compound, space group, system, method, remark, result, expt.
Au₇Cu₃, C2, -, DFT-r2SCAN, "doubtful: the k-mesh, or the interpolation on it, may be too coarse", density of states within about 0.2 eV of the Fermi level 0.300 states/eV per atom, -
PHF₂, P2₁2₁2₁, (001) plane strained biaxially by -2%, rev-vdW-DF2, doubtful, hole mass (harmonic mean over directions) 1.393 m_e, -
ordered Cd₀.₆Hg₀.₂Mg₀.₁Zn₀.₁Te, Pm, (001) plane strained biaxially by -1%, DFT-PBE, -, longest distance from Te to its first shell of neighbours 2.875 Å; strain normal to the (001) plane 0.769 %, -
TiWAl₆, P4/mmm, -, DFT-PBEsol, -, computed band gap 0.00 eV, -
GaB5N3P3, Amm2, -, PBE+D3(BJ), -, lowest optical phonon at the zone centre (negative if imaginary) -209.6 cm⁻¹, -
NaCrO₂, C2/m, -, r2SCANh, -, net moment 0.00 μB/atom, -
W3VO8, Cmmm, -, vdW-DF-C09, doubtful, density of states within about 0.4 eV of the Fermi level 0.442 states/eV per atom, -
YScMn₂O₆, P-3m1, -, MACE-MPA-0 (machine-learned potential), not the ground state; without LO-TO splitting, top optical phonon 699 cm-1, -
ordered AlTe₀.₂₅Se₀.₂₅S₀.₅, P3m1, -, PET-OMAD-S+D3(BJ) (machine-learned potential), -, elastic constant C44 11.46 GPa, -
InGaTe2, -, sheet, DFT-PBEsol, doubtful, ionization energy 5.27 eV, -
BaPbHf2O6, P4/mmm, -, DFT-PBE, doubtful: it includes the strain energy of another functional's geometry, energy of formation -3.01 eV/atom, -
ordered In₀.₅Ga₀.₅Se, -, "2D form, under an in-plane biaxial strain of +4%", SCAN, doubtful: the cell isn't fully relaxed, ionization energy 6.02 eV, -
PtPdNi2, C2/m, -, DFT-PBEsol, -, density of states within about 0.2 eV of the Fermi level 1.481 states/eV per atom; mean Fermi velocity 2.600 10⁵ m/s; spin polarisation near the Fermi level -70.47 %; largest spin moment on one atom 0.833 μB, -
GeSiO4, P321, -, DFT-PBEsol, -, computed smallest direct gap 3.876 eV, -
B2 NiAl, -, -, PET-OMat-S (machine-learned potential), -, volume 12.0 Å³/atom, volume = 11.96 Å³/atom (diffraction)
Fe4Ni, Fmmm, -, EAM (force field), without LO-TO splitting, top optical phonon 400 cm-1, -
ordered Cd₀.₅Zn₀.₅Te, R3m, -, DFT-PBEsol, -, density 5.846 g/cm³; mean distance to the nearest neighbour 2.670 Å; lattice constant a 4.421 Å; lattice constant c 21.80 Å; mean distance from the Te site to its 4 nearest neighbours 2.715 Å, -
MgGeZn₂O₄, P-42m, -, SevenNet-0 (machine-learned potential), -, lowest optical phonon at the zone centre (negative if imaginary) 32.86 cm⁻¹, -
InGaAlSb₃, Imm2, -, WC, -, computed smallest direct gap 0.151 eV, -
ordered Ga₀.₅Al₀.₅P₀.₇₅As₀.₂₅, Amm2, "uniaxially strained by +2.4% along [010], zero transverse strain", DFT-PBE, -, lowest optical phonon at the zone centre (negative if imaginary) 80.46 cm⁻¹; mean electronic relative permittivity 10.08; long-wavelength refractive index (mean over directions) 3.175, -
Ga3P2As, C2221, -, GFN1-xTB (tight binding), -, volume 22.9 Å³/atom, -
ordered WSe₁.₅S₀.₅, -, "2D form, under an in-plane biaxial strain of +2%", DFT-PBE, doubtful, ionization energy 5.44 eV, -
Ca₃ZnCu₂O₆, P2/m, -, DFT-PBE, -, density 4.626 g/cm³; mean distance to the nearest neighbour 2.077 Å; lattice constant a 5.039 Å; lattice constant b 3.925 Å; lattice constant c 7.489 Å; β of the conventional cell 97.97 °, -
SrCuHfO₄, I4mm, 5 GPa, DFT-PBEsol, -, lattice constant a 3.729 Å; lattice constant c 11.85 Å; density 7.933 g/cm³; mean distance to the nearest neighbour 2.031 Å; shortest distance from O to its first shell of neighbours 1.865 Å; longest distance from O to its first shell of neighbours 2.076 Å, -
Cu3In2AlO6, C2/m, -, DFT-PBEsol, -, bulk modulus 146 GPa, -
CsCl-type AgY, -, -, PBEsol+SOC, -, density of states within about 0.2 eV of the Fermi level 0.654 states/eV per atom; mean Fermi velocity 5.362 10⁵ m/s, -
normal spinel Zn₂SnO₄, Fd-3m, -, MACE-MPA-0 (machine-learned potential), -, volume 12.0 Å³/atom, -
sphalerite ZnTe, -, -, SCAN, -, volume 27.9 Å³/atom, volume = 28.22 Å³/atom (diffraction)
Ag2PdSn, Pm, -, DFT-PBE, -, shortest distance from Ag to its first shell of neighbours 2.878 Å; longest distance from Ag to its first shell of neighbours 3.132 Å, -
La₂PtAgGe₂, P-6m2, -, DFT-PBE, -, computed band gap 0.00 eV, -
TiNbAl₆, C2/m, -, MS2, -, computed band gap 0.00 eV, -
LiMn₂Te₄, Fd-3m, "collinear AFM, moments changing sign from one (001) plane to the next", DFT (LDA), -, density of states within about 0.4 eV of the Fermi level 0.573 states/eV per atom; largest spin moment on one atom 3.127 μB, -